Simulation summary

When BaMnWO6 (P312) is calculated with MACE-MPA-0 (machine-learned potential), the V/N is 15.3 Å3/atom.

We ran PET-MAD-S 1.6 (machine-learned potential) on NaPbSeF (P4/nmm, tetragonal) and found that its V/N is 21.6 Å3/atom.

When BaAl$_2$NbO$_6$ (I$\bar{4}$2m, tetragonal) is calculated with r2SCAN, the V/N is 10.6 Å3/atom.

When FeCo$_3$Pt$_2$Ni$_2$ (P$\bar{4}$m2, tetragonal) (at a pressure of 4 GPa) is calculated with MACE-MPA-0 (machine-learned potential), the V/N is 12.3 Å3/atom.

When ScAuGa (P$\bar{6}$m2, hexagonal) is calculated with PBEsol, the V/N is 17.9 Å3/atom.

We ran r2SCAN+D3(BJ) on SbNO2Cl6 (Cmmm) and found that its V/N is 23.7 Å3/atom.

When Ca$_2$ZnO$_3$ (P$\bar{3}$m1, trigonal) is calculated with mBEEF, the V/N is 12.7 Å3/atom.

We ran HSEsol on SnPtO$_4$ (Cmmm, orthorhombic) ((100) plane strained biaxially by -1.5%) and found that its V/N is 10.9 Å3/atom.

We ran r2SCAN+rVV10 on Sn$_4$H$_8$N$_2$S$_2$ (C2/c, monoclinic) ((001) plane strained biaxially by -2%) and found that its V/N is 15.8 Å3/atom.

We ran PET-OMat-S (machine-learned potential) on Ba$_3$MnO$_4$ (R$\bar{3}$c, rhombohedral) and found that its V/N is 19.8 Å3/atom.

We ran MACE-MPA-0+D3(BJ) (machine-learned potential) on Mg$_3$Nb$_2$O$_8$ (C2/m, monoclinic) and found that its V/N is 12.0 Å3/atom.

We ran PBEsol on Mg$_5$Ag$_3$ (Cmmm, orthorhombic) and found that its V/N is 18.5 Å3/atom.

When LuScSi (I4/mmm, tetragonal) is calculated with MACE-MPA-0 (machine-learned potential), the V/N is 21.9 Å3/atom.

We ran r2SCAN on potassium acid fluoride (KHF$_2$) (P6$_3$/mmc, hexagonal) and found that its V/N is 17.0 Å3/atom. Measurements on KHF2 (I4/mcm) find a volume of 13.68 Å³/atom (diffraction).

When IrSn$_2$ (Fm$\bar{3}$m, cubic) ((110) plane strained biaxially by +1.5%) is calculated with MS2, the V/N is 21.3 Å3/atom. Experimentally, unstrained IrSn2 (Fm-3m) has a volume of 21.22 Å³/atom (diffraction).

We ran OFR2 on NbMoB2 (Amm2) and found that its V/N is 10.7 Å3/atom.

When SrFeSn$_2$Ge (I4mm, tetragonal) is calculated with r2SCAN, the V/N is 23.7 Å3/atom.

We ran r2SCAN+D3(BJ) on C2Cl4N3P (Cmcm) (-3% uniaxial strain along [001]) and found that its V/N is 18.8 Å3/atom.

We ran PBEsol on Ti$_7$Ga$_2$O$_6$ (C2/m, monoclinic) and found that its V/N is 11.6 Å3/atom.

We ran r2SCAN on LuFeNO (P4/mmm) (spins parallel) and found that its V/N is 11.8 Å3/atom.

When NiAs-type NbS (P63/mmc) (-0.75% uniaxial strain along [11-20]) is calculated with PBEsol, the V/N is 15.1 Å3/atom. Measurements on unstrained NbS (P63/mmc) find a volume of 15.42 Å³/atom (diffraction).

We ran HSE06 on Mo$_3$Pd$_5$ (Pmm2, orthorhombic) and found that its V/N is 15.1 Å3/atom.

When SrLi$_2$Y$_3$S$_6$ (C2/m, monoclinic) is calculated with vdW-DF-cx, the V/N is 21.4 Å3/atom.

When RhGe (Pnma) is calculated with PBEsol, the V/N is 14.9 Å3/atom. When it is measured, the volume is 15.01 Å³/atom (diffraction).